Computed values

Task: estimate the PBE+D3(BJ) result for trigonal GaInS2 (P-3m1).
Answer: calculated density 4.334 g/cm3, average nearest-neighbor distance 2.442 Å, lattice parameter a 3.723 Å, lattice parameter c 31.74 Å and average S-site bond length (3 nearest neighbors) 2.442 Å

Task: estimate the PBE result for monoclinic Al5In (C2/m) (+3% axial strain in the [001] direction).
Answer: lattice parameter a 5.151 Å, cell length b 8.838 Å, lattice parameter c 5.151 Å, calculated density 3.770 g/cm3, average nearest-neighbor distance 2.897 Å and shortest Al nearest-neighbour distance 2.863 Å

Task: estimate the PBE result for tetragonal SnZrBa2O6 (P4/mmm) (biaxially strained by -1.2% in the (001) plane).
Answer: strain along the (001) plane normal 0.725 %

Q: What does MACE-MPA-0 (machine-learned potential) give for rhombohedral AsFeNi2O6 (R3)?
A: The stiffness matrix element C44 is 84.29 GPa.

Task: estimate the SevenNet-l3i5 (machine-learned potential) result for rhombohedral Pb2SeTe (R-3m).
Answer: volume per atom 32.6 Å3/atom

Q: What does PBE give for HfZrN2 (P-6m2) (-2% biaxial strain in the (0001) plane)?
A: The N(E) within ~0.2 eV of EF is 0.276 states/eV per atom.

Task: estimate the PET-OMAD-S (machine-learned potential) result for orthorhombic Al2In2N3P (Pmm2) (+2.25% biaxial strain in (001), no Poisson relaxation).
Answer: energy relative to the unstrained structure 12.62 meV/atom and avg. in-plane stress (+ = tension) 5.780 GPa

Q: What does PBEsol give for tetragonal Co2LaYSi2 (P4mm) (pressurized to 4 GPa)?
A: The volume per atom is 17.3 Å3/atom.

Q: What does PBE give for rock-salt BaO (Fm-3m)?
A: The hole effective mass (harmonic mean over directions) is 1.071 m_e, the Voigt–Reuss–Hill shear modulus is 37.64 GPa, the modulus of elasticity (Hill average) is 95.38 GPa, the stiffness matrix element C11 is 121.0 GPa and the stiffness matrix element C12 is 41.91 GPa.
In the lab, it shows a shear modulus of 35.4 GPa, a C11 of 126 GPa and a C12 of 50 GPa (experimental value quoted from Madelung's handbook).

Q: What does Stillinger-Weber (force field) give for CdHgTe2 (P3m1) (-2% biaxial strain in the (0001) plane) (remark: without LO-TO splitting)?
A: The ω_max(Γ) is 202 cm⁻¹.

Q: What does rev-vdW-DF2 give for AlB2P3 (P3m1) (remark: doubtful: the average over energy may be far from the value at the Fermi level itself, and can even change the other way)?
A: The N(E) within ~0.4 eV of EF is 0.206 states/eV per atom.

Task: estimate the LAK result for gamma-tungsten trioxide.
Answer: theoretical lowest direct bandgap 1.716 eV
As measured, WO3 (P21/c) has a smallest direct gap of 3.5 eV (direct optical gap, photoelectrochemical).